First-principles data

compound  space group  functional  energy of formation [eV/atom]  lab value
monoclinic Ba2Mg3F10  C2/m  r2SCAN meta-GGA  -3.99  -
orthorhombic phosphorus oxynitride (PON)  Pca2_1  r2SCAN meta-GGA  -1.05  PON (alloy, I-42d): formation enthalpy -371.7 kJ/mol, or -1.284 eV/atom (298 K, high-temperature solution calorimetry in sodium molybdate melt)
LaTiSbO6  P6322  r2SCAN+U  -2.90  -
Ti4Si2N7  R-3m  r2SCAN meta-GGA  -1.60  -
Ni(ClO3)2  P21  r2SCAN+U  -0.27  -
rhombohedral Hg2Hf7O16  R-3  r2SCAN meta-GGA  -3.17  -
Sc2TeS2  Immm  HSE06+D3  -1.92  -
Ta3NbS8  Imm2  vdW-DF-cx  -1.14  -
rhombohedral Cu4SnP10  R3m  HSE06 hybrid DFT  -0.19  -
orthorhombic Ac2Cu2O5  Pbam  r2SCAN+U  -2.44  -
monoclinic MgHgAuAlO4  P2/m  r2SCAN+rVV10  -1.98  -
HfNbBi2  P4/nmm  r2SCAN+D4  -0.17  -
tetragonal lead selenide (PbSe)  I4_1/amd  r2SCAN+rVV10  -0.64  PbSe (Fm-3m): formation enthalpy -98.5 kJ/mol (298.15 K, mean of electrochemical cell and calorimetry values)
orthorhombic HfTa2Nb3Ga2  Pmm2  r2SCAN meta-GGA  -0.18  -
monoclinic MnPt3O8  P2/m  HSE06 hybrid DFT  -0.76  -
chalcopyrite BeSnAs2  I-42d  HSE06 hybrid DFT  -0.25  -
monoclinic Fe2Se3S  P2_1  r2SCAN+rVV10  -0.35  -
BiWSe2  P-6m2  r2SCAN+rVV10  -0.29  -
trigonal TaInAsSe  P3m1  r2SCAN+rVV10  -0.42  -
orthorhombic Bi2(CO3)F4  Ama2  rev-vdW-DF2  -2.00  -
K3Ni2SbO6  P63/mcm  r2SCAN+U  -1.62  -
tetragonal Si3C2S2  P-4m2  r2SCAN+D4  -0.43  -
Si6Sb3As  R3m  HSE06+D3  0.12  -
monoclinic Ag2PdO3  C2/m  r2SCAN meta-GGA  -0.34  -
hexagonal molybdenum digermanide (MoGe2)  P6_222  r2SCAN meta-GGA  -0.05  -
orthorhombic Sn2TaSe2  Fmm2  r2SCAN+rVV10  -0.48  -
Hf2V3Si  R-3m  r2SCAN meta-GGA  -0.32  -
L12 TiNi3  -  r2SCAN meta-GGA  -0.45  TiNi3 (P63/mmc): formation enthalpy -140.3 kJ/mol
rhombohedral PbSbPS  R3m  r2SCAN meta-GGA  -0.21  -
alpha-GeTe  R3m  HSE06 hybrid DFT  -0.05  formation enthalpy -33.4 kJ/mol (298 K)
tetragonal V2ReMn  P4/mmm  r2SCAN meta-GGA  -0.31  -
cubic LiMoRuIn  F-43m  r2SCAN+rVV10  -0.06  -